orthorhombic iron manganese palladium boride (Fe<sub>6</sub>MnPdB<sub>4</sub>) (space group Amm2, orthorhombic); HISS; V/N 10 Å3/atom
hexagonal intermetallic YPdIn (space group P-62m, hexagonal); DFT (LDA); V/N 20 Å3/atom
VSn (space group Cmmm); HSEsol; V/N 19 Å3/atom
tetragonal lutetium platinum silicide (LuPt<sub>2</sub>Si<sub>2</sub>) (space group I4/mmm, tetragonal); HSEsol; V/N 16 Å3/atom [observed: volume = 16.67 Å³/atom (diffraction)]
rhombohedral InGa<sub>4</sub>PAs<sub>4</sub> (space group R3m, rhombohedral), -0.75% (0001) biaxial strain; DFT-r2SCAN; V/N 23 Å3/atom
rhombohedral cesium yttrium sulfide (CsYS<sub>2</sub>) (space group R3m, rhombohedral); DFT-r2SCAN; V/N 29 Å3/atom
tetragonal intermetallic ScPtPd<sub>2</sub> (space group P4/mmm, tetragonal), under an applied pressure of 10 GPa; HSE12; V/N 15 Å3/atom
orthorhombic intermetallic SrYPtGa (space group Amm2, orthorhombic); DFT-HSE06; V/N 26 Å3/atom